Computed values

Calculations on HgZn2In [F-43m] with PET-OMat-S (machine-learned potential) (remark: without LO-TO splitting) yield a maximum zone-center phonon frequency (no LO-TO splitting) of 83 cm^-1. Calculations on TaWB2 [R-3m] with PET-OMAD-S (machine-learned potential) (remark: without LO-TO splitting) yield a maximum zone-center phonon frequency (no LO-TO splitting) of 689 cm^-1. Calculations on Sn2CdTlBa4 [R-3m] with DFT-PBE (remark: without LO-TO splitting) yield a maximum zone-center phonon frequency (no LO-TO splitting) of 89 cm^-1. With MEAM (force field), we obtain for PdNi6 [R-3] (remark: without LO-TO splitting) a maximum zone-center phonon frequency (no LO-TO splitting) of 275 cm^-1. In the lab, unstrained TiO2 (rutile, P42/mnm) shows a highest zone-centre phonon of 24.78 THz (B2g mode, Raman scattering). Calculations on TiO2 [P6_222] (-4.5% biaxial strain in the (11-20) plane, other dimensions held) with DFT-PBEsol (remark: without LO-TO splitting) yield a maximum zone-center phonon frequency (no LO-TO splitting) of 1053 cm^-1. With DFT-PBEsol, we obtain for Ga3AlAs4 [P3m1] (-1.5% uniaxial strain along [0001]) (remark: without LO-TO splitting) a maximum zone-center phonon frequency (no LO-TO splitting) of 371 cm^-1. In the lab, unstrained WS2 (P63/mmc) shows a highest zone-centre phonon of 438.3 cm⁻¹ (powder, 300 K, infrared reflectance). Calculations on 2H-WS2 [P6_3/mmc] (-1.5% uniaxial strain along [11-20]) with r2SCAN+D3(BJ) (remark: without LO-TO splitting) yield a maximum zone-center phonon frequency (no LO-TO splitting) of 447 cm^-1. With DFT-r2SCAN, we obtain for matlockite-type BaFI (-0.75% uniaxial strain along [110]) (remark: without LO-TO splitting) a maximum zone-center phonon frequency (no LO-TO splitting) of 249 cm^-1. Calculations on PtCoGe2 [P2_1] with DFT (LDA) (remark: without LO-TO splitting) yield a maximum zone-center phonon frequency (no LO-TO splitting) of 280 cm^-1. Calculations on cubic BiNa3 with DFT-PBEsol (remark: without LO-TO splitting) yield a maximum zone-center phonon frequency (no LO-TO splitting) of 156 cm^-1. With MACE-MPA-0 (machine-learned potential), we obtain for Sb3Al4P4As3 [R3m] (remark: without LO-TO splitting) a maximum zone-center phonon frequency (no LO-TO splitting) of 434 cm^-1. Calculations on AgMgPO4 [Cmcm] with MACE-MPA-0+D3(BJ) (machine-learned potential) (remark: without LO-TO splitting) yield a maximum zone-center phonon frequency (no LO-TO splitting) of 1046 cm^-1. With AM05, we obtain for MoTi [Cmmm] (+1.2% shear strain between [100] and [010]) (remark: without LO-TO splitting) a maximum zone-center phonon frequency (no LO-TO splitting) of 241 cm^-1. With PET-OMat-S (machine-learned potential), we obtain for Ti2V2Si3Sn [Pm] (remark: without LO-TO splitting) a maximum zone-center phonon frequency (no LO-TO splitting) of 460 cm^-1. Calculations on GeC2O6 [C222] with SevenNet-0 (machine-learned potential) (remark: without LO-TO splitting) yield a maximum zone-center phonon frequency (no LO-TO splitting) of 1126 cm^-1. With optB88-vdW, we obtain for HgCdSSe [P3m1] (-1% biaxial strain in the (0001) plane) (remark: without LO-TO splitting) a maximum zone-center phonon frequency (no LO-TO splitting) of 244 cm^-1.